How well do first-principles methods describe Mg3TiNi2 (Fd-3m)?

Lattice constant a. Calculations give 11.61 Å with DFT-PBE. In the lab it is 11.618 Å (X-ray powder diffraction).